Experiment gives Sn (I41/amd) a volume of 27.06 Å³/atom (298 K, diffraction). We ran DFT-PBEsol on BC8 Sn and found that its volume is 31.2 Å³ per atom.
We ran DFT-PBE on cubic ordered InSb0.75P0.25 in P-43m, no. 215 and found that its volume is 33.8 Å³ per atom.
We ran PBE+U on orthorhombic LiYMnO4 in Pnma, no. 62 and found that its volume is 13.0 Å³ per atom.
When orthorhombic HfZrTi2O8 in Pmmm, no. 47 is calculated with r²SCAN+rVV10, the volume is 11.5 Å³ per atom.